crystal; symmetry; case; functional; remark; result; measured
monoclinic Ta2NbVO10; No. 6; -; PET-OMat-S (machine-learned potential); -; lowest optical phonon frequency at Γ (imaginary shown as negative) -74.81 cm-1; -
monoclinic Li2TaNbO6; No. 5; under biaxial strain of +0.5% in the (100) plane; DFT (PBEsol); -; "a-axis lattice constant 5.031 angstrom; lattice parameter b 9.643 angstrom; length of lattice vector c 5.070 angstrom; crystal density 5.299 g/cm³; mean nearest-neighbour distance 1.977 angstrom; minimum distance from Ta to its nearest neighbors 1.957 angstrom"; -
tetragonal Ti2CN; No. 123; pressure: 6 GPa; DFT (PBEsol); without LO-TO splitting; highest phonon wavenumber at q = 0 (without LO–TO splitting) 627 cm-1; -
BiNbO4; Cmmm; at 8 GPa; DFT (PBEsol); -; calculated Eg^dir 1.099 eV; BiNbO4 (P-1) at ambient pressure: band gap = 3.36 eV (powder, diffuse reflectance)